{"formula": "HfTaF6", "sg": "Fm-3m", "xc": "LDA", "remark": "doubtful: a missing or small moment may come from starting with too little spin, or none", "volume per atom [Å³/atom]": 17}
{"formula": "BaPtAs2", "sg": "P2/m", "xc": "HISS+SOC", "volume per atom [Å³/atom]": 25}
{"formula": "Sc4AuAg3", "sg": "P4/mmm", "xc": "LDA", "volume per atom [Å³/atom]": 19}
{"formula": "RbMg4P2As", "sg": "P4/mmm", "case": "+2.4% uniaxial strain along [100]", "xc": "PET-OMat-S+D3(BJ) (machine-learned potential)", "volume per atom [Å³/atom]": 24}
{"formula": "B3P2Bi", "sg": "P3m1", "xc": "LDA", "volume per atom [Å³/atom]": 14}
{"formula": "magnesium nitride", "sg": "R-3c", "xc": "PBEsol", "volume per atom [Å³/atom]": 12}
{"formula": "Cu2SiO3", "sg": "Cmc21", "xc": "SevenNet-0 (machine-learned potential)", "remark": "doubtful", "volume per atom [Å³/atom]": 14}
{"formula": "LaCo2Ge2", "sg": "I4/mmm", "xc": "HSE06", "volume per atom [Å³/atom]": 17}
{"formula": "ordered ZnS0.25Se0.5Te0.25", "sg": "Amm2", "xc": "BEEF-vdW", "volume per atom [Å³/atom]": 25}
{"formula": "ordered Cs1.5Na1.5As", "sg": "R-3m", "xc": "r²SCAN", "volume per atom [Å³/atom]": 41}
{"formula": "SnGe2SeTe2", "sg": "P3m1", "xc": "r²SCAN+rVV10", "volume per atom [Å³/atom]": 27}
{"formula": "Ca6SeTe2S3", "sg": "C2", "xc": "PBEsol", "volume per atom [Å³/atom]": 26}
{"formula": "Sn3CdSSe3", "sg": "R3m", "xc": "r²SCAN", "volume per atom [Å³/atom]": 26}
{"formula": "Ga2Al2N3P", "sg": "P3m1", "xc": "PBEsol", "volume per atom [Å³/atom]": 13}
{"formula": "Mg3InN3", "sg": "P4/mmm", "xc": "TPSS", "volume per atom [Å³/atom]": 13}
{"formula": "Na2ZnSiS2Se2", "sg": "Fmm2", "case": "+1.2% biaxial strain in the (010) plane", "xc": "WC", "volume per atom [Å³/atom]": 24}
{"formula": "TaMoVCrC2", "sg": "P4mm", "case": "-1% uniaxial strain along [110]", "xc": "PBEsol", "volume per atom [Å³/atom]": 11}
{"formula": "NaLi2AgI4", "sg": "I-42m", "case": "-1.5% uniaxial strain along [110]", "xc": "MACE-MPA-0 (machine-learned potential)", "volume per atom [Å³/atom]": 37}
{"formula": "NaLuS2", "sg": "R-3m", "xc": "PBEsol", "volume per atom [Å³/atom]": 21, "measured": "volume 21.69 Å³/atom (300 K, diffraction)"}
{"formula": "barium cyanamide", "sg": "R-3m", "xc": "HSE06", "volume per atom [Å³/atom]": 20}
{"formula": "vanadium diboride", "sg": "P63/mmc", "xc": "OFR2", "volume per atom [Å³/atom]": 8, "measured": "VB2 (P6/mmm): volume 7.82 Å³/atom (diffraction)"}
{"formula": "SnHgSe2", "sg": "P63mc", "xc": "sX-LDA", "volume per atom [Å³/atom]": 30}
{"formula": "MgB2C2", "sg": "I4/mcm", "xc": "LDA", "volume per atom [Å³/atom]": 9}
{"formula": "HgSc4As4Se", "sg": "R3m", "case": "+1.5% uniaxial strain along [11-20]", "xc": "PBEsol", "volume per atom [Å³/atom]": 28}